Computed values

We ran PBEsol on VCo₂ in Fd3̄m, #227 and found that its crystallographic density D_x is 8.483 g/cm3, its mean nearest-neighbor separation is 2.400 Å, its a-axis length is 6.418 Å and its average nearest-neighbor distance at the 6-coordinate Co site is 2.269 Å. We ran rSCAN on ordered Hf₀.₂₅Ti₀.₇₅Si in Pmmm, #47 and found that its density of states N(E) averaged over approximately E_F ± 0.2 eV is 0.530 states/eV per atom. We ran OFR2 on ordered In₀.₈₇₅Al₀.₁₂₅As in Pmmm, #47 (remark: doubtful: it includes the strain energy of another functional's geometry) and found that its ΔH_f is -0.14 eV atom⁻¹. We ran LDA on ordered ZnSn₀.₅Si₀.₅O₃ in R3, #146 (lattice parameters set to Zn₂SnGeO₆ values) and found that its computed E_gap is 1.58 eV. We ran rVV10 on C₃H₆N₆O₅ in P2₁/c, #14 (at 3 GPa) (remark: without LO-TO splitting) and found that its maximum zone-center phonon frequency (no LO-TO splitting) is 3470 cm^-1. We ran PET-OMAD-S+D3(BJ) (machine-learned potential) on P₃Cl₁₄Br in I4/m, #87 and found that its volume is 23.9 Å^3/atom. When ReSTe in F4̄3m, #216 is calculated with r2SCAN, the volume is 21.7 Å^3/atom. In the lab, it shows a volume of 21.19 Å³/atom (diffraction). When a sheet of BiOI (+2.25% biaxial strain in its plane) is calculated with PBEsol, the hole effective mass (harmonic mean over directions) is 0.531 m_e, the E(ε) − E(0) is 9.278 meV atom⁻¹ and the mean in-plane 2D stress (positive = tensile) is 2.467 N/m. When Mn₂PtPdNi₂ in P4/mmm, #123 (at 2 GPa) is calculated with PBEsol, the net magnetic moment μ is 1.50 μ_B/atom. When ordered Mg₀.₅Hg₀.₂₅Cd₀.₂₅Te in P3m1, #156 is calculated with SCAN, the volume is 34.0 Å^3/atom. When C₆H₁₄N₄O₆ in P2₁/c, #14 (+1.5% biaxial strain parallel to (100)) is calculated with LDA (remark: doubtful), the hole effective mass (harmonic mean over directions) is 5.977 m_e. We ran r2SCAN+D3(BJ) on C₂₂H₁₀Cl₄N₂ in P1̄, #2 (at 3 GPa) and found that its volume is 10.4 Å^3/atom. When C22H10Cl4N2 (P-1) at ambient pressure is measured, the volume is 12.57 Å³/atom (174 K, diffraction).